According to DFT-r2SCAN, Hg4NiMg [Cmmm] has a volume of 20.3 Å³/atom.
At the r2SCAN+U level, CuBa2O3 [Immm] shows a volume of 17.1 Å³/atom.
According to r2SCAN+rVV10, Sn3Mg2Se5S3 [P213] has a volume of 24.1 Å³/atom.
At the r2SCAN+rVV10 level, ReVZrO8 [P21] shows a volume of 12.4 Å³/atom.
According to r2SCANh, Ta12Y4O35S [Cm] has a volume of 12.4 Å³/atom.
According to DFT-r2SCAN, Nb2BaO4 [Cmm2] has a volume of 14.3 Å³/atom.
According to DFT-r2SCAN, AlNa3O3 [C2/m] has a volume of 12.9 Å³/atom.
According to DFT-r2SCAN, CuPd4Y [I4/mmm] has a volume of 15.9 Å³/atom.
According to rev-vdW-DF2, L-SbOF [Pnma] has a volume of 17.4 Å³/atom. Measurements on it find a volume of 16.62 Å³/atom (diffraction).
At the DFT-r2SCAN level, YZr15O12N13 [R3] shows a volume of 12.9 Å³/atom.
According to DFT-r2SCAN, UPt6Pb [P4/mmm] has a volume of 17.6 Å³/atom.
According to DFT-r2SCAN, Ti5PtB8 [Pmmm] has a volume of 9.5 Å³/atom.